First-principles data

FePdNi4 [F-43m, cubic] by MACE-MPA-0 (machine-learned potential) => atomic volume 12 Å^3/atom
Ag2HgSnS2Te2 [Fmm2, orthorhombic] by r2SCAN+D3(BJ) => atomic volume 29 Å^3/atom
Ba3Zn2As4 [C2/m, monoclinic] by DFT (r2SCAN) => atomic volume 28 Å^3/atom; vs experimental value: volume = 28.08 Å³/atom (296 K, diffraction)
HgCu4 [I4/m, tetragonal], uniaxial strain ε = -2% along [110] by PET-OMat-S (machine-learned potential) => atomic volume 14 Å^3/atom
Ta3Cu [P4/mmm] by DFT (r2SCAN) => atomic volume 16 Å^3/atom
alpha-PbO2-type germanium(IV) oxide, -0.75% biaxial strain parallel to (001) by DFT-PBEsol => atomic volume 9 Å^3/atom; vs experimental value: unstrained GeO2 (P42/mnm): volume = 9.20 Å³/atom (diffraction)
GaMoO4F [P4/nmm, tetragonal], P = 12 GPa by DFT (r2SCAN) => atomic volume 12 Å^3/atom
ordered In0.2Ga0.6Al0.2Sb [R3m, rhombohedral] by DFT-PBEsol => atomic volume 30 Å^3/atom
TiAl3 [P63/mmc] by DFT (r2SCAN) => atomic volume 16 Å^3/atom
ordered Mg0.75Hg0.25S [P-43m, cubic], +3% biaxial strain parallel to (110) by DFT (r2SCAN) => atomic volume 24 Å^3/atom
Cs2RbRhF6 [R-3, rhombohedral] by vdW-DF => atomic volume 21 Å^3/atom
Zr3MnO [Pm-3m, cubic], uniaxial strain ε = -3% along [110] by PBEsol+U (remark: doubtful) => atomic volume 17 Å^3/atom
RaGaO6I [P312, trigonal] by r2SCAN+D4 => atomic volume 15 Å^3/atom
Cs2SnH6 [Fm-3m, cubic] by DFT-PBEsol => atomic volume 19 Å^3/atom
Hf2ZrTi6CN2 [Cm, monoclinic] by DFT (r2SCAN) => atomic volume 15 Å^3/atom
Ca6Pb2NF [Fm-3m, cubic] by hybrid DFT (HSE06) => atomic volume 24 Å^3/atom
TiPd2In [Fm-3m] by DFT (r2SCAN) => atomic volume 16 Å^3/atom
alpha-tellurium(IV) oxide [P4_12_12, tetragonal] by DFT (r2SCAN) => atomic volume 15 Å^3/atom; vs experimental value: volume = 14.66 Å³/atom (diffraction)
Rh2IrSb [I4/mmm] by HISS => atomic volume 15 Å^3/atom
Ba3CaRu2O9 [P-3m1] by DFT-PBEsol => atomic volume 13 Å^3/atom; vs experimental value: Ba3CaRu2O9 (P63/mmc): volume = 14.64 Å³/atom (diffraction)
Rb3GaF6 [P-1] by DFT-PBEsol => atomic volume 18 Å^3/atom
Mo2NbSi2 [P4/mbm, tetragonal] by SevenNet-l3i5 (machine-learned potential) => atomic volume 15 Å^3/atom
Ga2SeTe2 [Imm2, orthorhombic], P = 2 GPa by DFT-PBEsol => atomic volume 27 Å^3/atom
MgScTiCSn [Pmmm, orthorhombic], uniaxial strain ε = +2.25% along [010] by MACE-MPA-0 (machine-learned potential) => atomic volume 17 Å^3/atom
Ta3AlC2 [P6_3/mmc, hexagonal], uniaxial strain ε = +1% along [0001] by DFT-PBEsol => atomic volume 13 Å^3/atom; vs experimental value: unstrained Ta3AlC2 (P63/mmc): volume = 13.18 Å³/atom (293 K, diffraction)
CaCu2Sn [P4/mmm, tetragonal] by vdW-DF3-opt2 => atomic volume 19 Å^3/atom
VZn3 [P63/mmc] by PET-OMat-S (machine-learned potential) => atomic volume 14 Å^3/atom; vs experimental value: VZn3 (Pm-3m): volume = 14.24 Å³/atom (diffraction)
BeZn3Se3Te [R3m, rhombohedral] by DFT (r2SCAN) => atomic volume 23 Å^3/atom
K3Zn2F7 [I4/mmm] by PET-MAD-S 1.6 (machine-learned potential) => atomic volume 14 Å^3/atom; vs experimental value: volume = 14.60 Å³/atom (diffraction)
Cu2MgCl4 [P-42m, tetragonal] by PET-OMAD-S (machine-learned potential) => atomic volume 21 Å^3/atom
Ba2TaSnO6 [P4/mmm, tetragonal], P = 8 GPa by DFT-PBEsol => atomic volume 14 Å^3/atom
NbRhGe [F-43m, cubic], uniaxial strain ε = +0.5% along [110] by MACE-MPA-0 (machine-learned potential) => atomic volume 18 Å^3/atom